* 3C-aluminum nitride: r²SCAN+rVV10 computed VBM–CBM gap 3.89 eV; vs expt.: band gap = 5.4 eV (zincblende, 0 K)
* ordered In0.75Ga0.25Te in Pm, atomically thin sheet, 3L: PBE+D3(BJ) cleaving energy 0.33 J/m²
* W2Mo in P-3m1, neutral molybdenum-on-tungsten antisite defect, 27-site supercell, μ_Mo at the Mo-rich limit: DFT-r2SCAN (remark: doubtful: it includes the strain energy of another functional's geometry) formation enthalpy 0.02 eV
* hexagonal lanthanum chloride(0001), 6.6 Å thick: DFT-HSE06 computed smallest valence-to-conduction band gap at the same k-point 5.413 eV; vs expt.: bulk LaCl3 (P63/m): band gap = 7.0 eV
* silicon-I(111), hydrogen-terminated film, 9.4 Å thick: PET-OMAD-S (machine-learned potential) surface energy referenced to the bulk and molecular H2 0.116 J/m²
* iridium, (111) slab, ≈11 Å thick, Ir → Ru substitution at the outermost Ir sites: DFT-PBEsol near-Fermi-level density of states (DOS, window half-width ≈ 0.2 eV) 1.154 states/eV per atom
* B2 MgAu in Pm-3m, (110) surface, 16.1 Å film: DFT-PBE computed VBM–CBM gap 0.00 eV
* GeSiN2O in P21, (100) surface, 9.6 Å film: DFT-PBEsol E_vac − E_CBM 3.99 eV
* alpha-arsenic telluride(100) in C2/m, 7.0 Å thick: DFT-PBE γ_surf 0.04 J/m²
* ZrSnS2Se2 in P3m1, Br substituting for S (next to 3 Sn), 1 in 8: DFT-HSE06 (remark: doubtful) net spin magnetic moment per cell 0.500 Bohr magnetons, maximum site-projected spin moment 0.052 Bohr magnetons
* Th2Ag in I4/mcm: PET-MAD-S 1.6 (machine-learned potential) formation energy from the elements -0.19 eV/atom
* BaAgAs in P63/mmc, neutral As vacancy, 24-atom cell: DFT-r2SCAN (remark: doubtful: the moment doesn't fit the electron count, so bands are partly filled on this k-mesh) net spin magnetic moment per cell 0.555 Bohr magnetons, maximum site-projected spin moment 0.026 Bohr magnetons
* Sc3SbAs2Se3Te6, atomically thin sheet: PET-MAD-S 1.6 (machine-learned potential) (remark: doubtful: the cell and its end members may not have kept one structure) alloy formation energy referenced to the corresponding ScSbSeTe2 and ScAsSeTe2 sheets -5.434 meV/atom
* ordered Cs0.5Na0.5F in R-3m: vdW-DF-cx (remark: doubtful: it includes the strain energy of another functional's geometry) formation energy from the elements -2.67 eV/atom
* IrO2 in Pa-3: DFT-PBEsol near-Fermi-level density of states (DOS, window half-width ≈ 0.4 eV) 0.614 states/eV per atom
* orthorhombic tridymite (SiO2) in C2221, (110) surface, 4.4 Å film: DFT-PBEsol γ_surf 0.55 J/m²; vs expt.: SiO2 (amorphous): mean surface energy = 0.26 J/m² (296 K, total surface energy (enthalpy), heat of solution)